Comparing methods with experiment: lattice constant a

HgSb2O6 (P-31m): expt.: 5.27 Å (PbSb2O6 type) | calculated: PBE 5.363 Å
CsBa2Nb3O10 (P4/mmm): expt.: 3.977 Å (diffraction) | calculated: r2SCAN 3.977 Å
Na3SbSe3 (P213): expt.: 9.023 Å (single crystal, 123 K, single-crystal X-ray diffraction) | calculated: PBE 9.074 Å
HfRe2 (P63/mmc): expt.: 5.248 Å (C14); 5.239 Å (C14); 5.258 Å (C14) | calculated: r2SCAN 5.242 Å; PBEsol 5.224 Å; PBE 5.268 Å
CaCu5-type LaCu5: expt.: 5.169 Å (CaCu5 type) | calculated: PBEsol 5.094 Å; r2SCAN 5.145 Å; PBE 5.202 Å
Cs2NaInCl6 (Fm-3m): expt.: 10.53 Å (cubic double perovskite, 300 K, powder X-ray diffraction refinement); 10.536 Å (powder X-ray diffraction) | calculated: r2SCAN 10.55 Å; PBEsol 10.49 Å; PBE 10.75 Å
rock-salt LaAs (Fm-3m): expt.: 6.13 Å (NaCl type (B1)); 6.14 Å (rock salt); 6.125 Å (diffraction); 6.137 Å (NaCl type) | calculated: PBE 6.194 Å; PBEsol 6.11 Å; r2SCAN 6.198 Å
URhSn (P-62m): expt.: 7.358 Å (85 K, neutron powder diffraction); 7.365 Å (Fe2P type, X-ray diffraction); 7.375 Å (Fe2P type, powder, X-ray diffraction) | calculated: PBEsol 7.213 Å
MgSc2Ga2 (P4/mbm): expt.: 7.158 Å (293 K, diffraction) | calculated: PBEsol 7.185 Å; r2SCAN 7.19 Å
LuFe2O4 (R-3m): expt.: 3.441 Å (polycrystal, laboratory XRD); 3.44 Å (rhombohedral layered, 300 K, hexagonal setting, diffraction) | calculated: r2SCAN 3.419 Å; PBEsol 3.386 Å; PBE 3.429 Å
grattarolaite (Fe3PO7) (R3m): expt.: 8.004 Å (powder, 295 K, synchrotron X-ray diffraction); 8.006 Å (diffraction); 7.994 Å (grattarolaite) | calculated: PBE+U 8.129 Å; PBE 8.157 Å
CoAg3C6N6 (P-31m): expt.: 7.03 Å (trigonal); 7.031 Å (300 K, neutron powder diffraction); 7.025 Å (x-ray powder diffraction); 6.757 Å (16 K, x-ray powder diffraction) | calculated: r2SCAN 6.658 Å